GaSc3O4 in P-3
functional: r²SCAN
net spin moment: 0.00 μ_B/atom

Nb5TcO15 in Cc
functional: r²SCAN
net spin moment: 0.00 μ_B/atom

Ta3Mo3C in P4/mmm
functional: r²SCAN
mean atomic volume: 15.2 Å³ per atom

BaPbSn in P21/m
functional: r2SCAN+rVV10
bulk elastic modulus: 37 GPa

In2CoCuSe5 in P1
functional: r2SCAN+rVV10
remark: the magnetic order is undecided
largest atomic magnetic moment: 0.82 μB
saturation magnetization: 0.00 T
Fermi-level spin polarization magnitude: 20 %
min(E_non-FM) − EFM: 0.0 meV per magnetic atom

SnBiCl5 in P-1
functional: r²SCAN
heat of formation: -1.15 eV/atom

PtSiO4 in P-3
functional: r²SCAN
heat of formation: -1.77 eV/atom

Sr3YAs3 in R3c, no spin
functional: r²SCAN
computed smallest direct gap: 1.49 eV

Al6Ru16Mn6V2LiSi in Fm-3m
functional: r²SCAN
largest atomic magnetic moment: 2.91 μB
saturation magnetization: 0.00 T
Fermi-level spin polarization magnitude: 0.00 %
min(E_non-FM) − EFM: -77 meV per magnetic atom

CrAlCoBSe6 in P-3
functional: r2SCAN+rVV10
remark: the magnetic order is undecided
largest atomic magnetic moment: 2.98 μB
saturation magnetization: 0.17 T
Fermi-level spin polarization magnitude: 20 %
min(E_non-FM) − EFM: 0.0 meV per magnetic atom

C2NF3 in P21/c
functional: G0W0@r2SCAN
computed G0W0+SOC direct band gap: 12.74 eV
computed Eg,dir − Eg (G0W0+SOC): 0.00 eV

Be2Cu2GeO5 in Cc
functional: r²SCAN
heat of formation: -1.82 eV/atom

pyroxene NiCaGe2O6
functional: r²SCAN
largest atomic magnetic moment: 1.67 μB
saturation magnetization: 0.00 T
min(E_non-FM) − EFM: -5 meV per magnetic atom
lab value: ordered moment = 2.09 μB (for Ni, 1.4 K, neutron powder diffraction)

TcOsBiO6 in P-31c
functional: r²SCAN
shear modulus: 54 GPa
Young's modulus E: 144 GPa

Be4AlO4N in R-3m, temperature: 2400
functional: PET-MAD
maximum minus minimum axial CTE (300–2400 K, uMLIP MD): 4.4 10⁻⁶/K

Ta2O5 in P-3c1
functional: r2SCAN+rVV10
heat of formation: -3.01 eV/atom
lab value: Ta2O5 (phase not stated): formation enthalpy = -2060 kJ/mol

AlCo4Fe3 in P4/mmm
functional: r²SCAN
shear modulus: 121 GPa
Young's modulus E: 304 GPa

tantalum mononitride (TaN) in P-6
functional: r²SCAN
net spin moment: 0.00 μ_B/atom

CrPt3CuS5 in Imm2
functional: r2SCAN+rVV10
largest atomic magnetic moment: 3.22 μB
saturation magnetization: 0.00 T
Fermi-level spin polarization magnitude: 0.00 %
min(E_non-FM) − EFM: -88 meV per magnetic atom

TcFeCa2O6 in R-3
functional: r2SCAN+U
net spin moment: 0.30 μ_B/atom

RuAu2O3 in C2/m
functional: r²SCAN
heat of formation: -0.46 eV/atom

K5Ag6TbCu2F32 in P2, start: r²SCAN
functional: G0W0@r2SCAN
remark: 4f levels left out
minimum direct gap from r²SCAN-based G₀W₀: 5.65 eV
smallest vertical gap minus band gap by single-shot GW on r2SCAN orbitals: 0.00 eV

Fe6Mn2Ta (21-31) surface in R-3
functional: r²SCAN
surface energy per unit area: 2.37 J/m²

VMnZn3N4 in P31m
functional: r²SCAN
heat of formation: -0.38 eV/atom